Simulation summary

GGA-PBEsol run on tantalum diselenide (TaSe2), two-dimensional crystal finished: density of electronic states g(E) within roughly 0.2 eV on either side of the Fermi level = 0.797 states/eV per atom
GGA-PBEsol run on Mn2Sb (P4/nmm), spins alternating (100) planes finished: volume per atom = 14.9 A^3/atom; vs expt.: Mn2Sb (P4/nmm): volume 18.17 Å³/atom (diffraction)
GFN1-xTB (tight binding) run on 3R-tungsten disulphide finished: stiffness matrix element C33 = 75.74 GPa, stiffness matrix element C44 = 14.48 GPa, νH = 0.243
GGA-PBEsol run on Sc2Y2AlN5 (R3m) finished: unit-cell edge length a = 3.232 Å, lattice parameter c = 39.28 Å, mass density = 5.114 g/cm^3, mean nearest-neighbour (NN) spacing = 2.252 Å, minimum distance from Sc to its nearest neighbors = 2.251 Å, maximum first-shell Sc–neighbour separation r_max = 2.269 Å
PET-OMAD-S (machine-learned potential) run on tetragonal In2AsP (P-4m2, tetragonal), -1.2% (001) biaxial strain finished: volume per atom = 26.5 A^3/atom
optB88-vdW run on rhombohedral PbMgS2 (R3m, rhombohedral) finished: hole effective mass mh* harmonically averaged over directions = 0.735 mₑ
r²SCAN run on rhombohedral Nb5C2N3 (R-3m, rhombohedral) finished: density of electronic states g(E) within roughly 0.2 eV on either side of the Fermi level = 0.433 states/eV per atom
optB88-vdW run on TaMo2ReS8 (Imm2) finished: hole effective mass mh* harmonically averaged over directions = 0.757 mₑ
PBE+D3(BJ) run on monoclinic In4SeS3 (Pm, monoclinic) (remark: without LO-TO splitting) finished: maximum zone-center phonon frequency (no LO-TO splitting) = 307 cm⁻¹
SevenNet-0 (machine-learned potential) run on tetragonal La2RuAlO6 (P4/mmm, tetragonal) finished: GH = 56.57 GPa, E_VRH = 154.6 GPa, stiffness matrix element C11 = 253.0 GPa, stiffness matrix element C12 = 164.2 GPa, stiffness matrix element C13 = 145.0 GPa, stiffness matrix element C33 = 319.3 GPa
r²SCAN run on tetragonal Sn2TiZrO6 (P4/mmm, tetragonal) finished: hole effective mass mh* harmonically averaged over directions = 0.387 mₑ
HSE06@PBE run on orthorhombic tantala (Ta2O5) (Cmmm, orthorhombic) finished: theoretical Eg^dir = 4.596 eV; vs expt.: Ta2O5 (Amm2): band gap 4.0 eV (powder, diffuse reflectance)